compound & space group & measured & theory & remark & result \\
\hline
BaO2 & Immm & BaO2 (I4/mmm): highest zone-centre phonon 843 cm⁻¹ (powder, Raman) & GGA-PBEsol & without LO-TO splitting & top zone-centre optical mode 883 cm-1 \\
Cl6 Cu1 Na2 Sn1 & R3 & - & GGA-PBEsol & - & heat of formation -1.2 eV per atom \\